Q: What does r2SCAN with independent particles and HSE06's gap, at long wavelengths give for RbZn4P3 (space group P4/mmm) (gap: HSE06, wavelength: 589, thickness: 500)?
A: The index of refraction n(λ → ∞) at the independent-particle level is 2.97 and the long-wavelength birefringence in the independent-particle approximation is 0.131.

Q: What does DFT (r2SCAN) give for rhombohedral Na$_8$Tl$_3$In$_3$Ga$_2$ intermetallic (space group R3m)?
A: The volume per atom is 23.9 Å^3/atom.

Q: What does DFT (PBE) give for monoclinic Sr$_2$SeIBr (space group P2$_1$/m)?
A: The volume per atom is 41.3 Å^3/atom.

Task: estimate the r2SCAN+U result for Fe2O(PO4) (space group C2/c).
Answer: volume per atom 11.2 Å^3/atom
When it is measured, the volume is 11.10 Å³/atom (diffraction).

Q: What does r2SCAN+rVV10 give for monoclinic KAs$_2$Te (space group P2$_1$/m)?
A: The volume per atom is 31.7 Å^3/atom.

Task: estimate the DFT (r2SCAN) result for KNiF5 (space group C2/c).
Answer: net magnetic moment μ 0.00 μB/atom

Q: What does DFT (r2SCAN) give for SrCo2S2 (space group I4/mmm)?
A: The crystal density is 5.27 g/cm3, the energy relative to competing phases is 257 meV atom⁻¹, the E$_{coh}$ is 4.35 eV/atom and the total DOS at the Fermi energy is 0.47 per eV per atom.

Task: estimate the DFT (r2SCAN) result for tetragonal ThMg$_2$ intermetallic (space group I4/mmm).
Answer: net magnetic moment μ 0.00 μB/atom

Q: What does DFT (PBE) give for BeAlGeN3 (space group Cc)?
A: The calculated direct gap E$_g$^dir is 3.55 eV.

Task: estimate the DFT (r2SCAN) result for RaBaReO4 (space group I4mm).
Answer: enthalpy of formation -2.42 eV/atom

Task: estimate the r2SCAN fit to orders result for tetragonal CrNbVO$_6$ (chromium niobium vanadium oxide) (space group P4$_2$nm) (transition: Curie).
Answer: magnon band width W$_{mag}$ (fit to spin configurations) 139 meV and spin wave stiffness coefficient from exchange constants fitted to spin configurations 88 meV Å²

Q: What does DFT (PBEsol) give for cubic K$_3$CrF$_6$ (potassium chromium fluoride) (space group Fm$\bar{3}$m)?
A: The W (frontier d-orbital bandwidth) is 0.13 eV, the maximum hopping amplitude t$_{max}$ of the frontier d bands is 0.015 eV and the energy spread of the frontier d-orbital levels is 0.00 eV.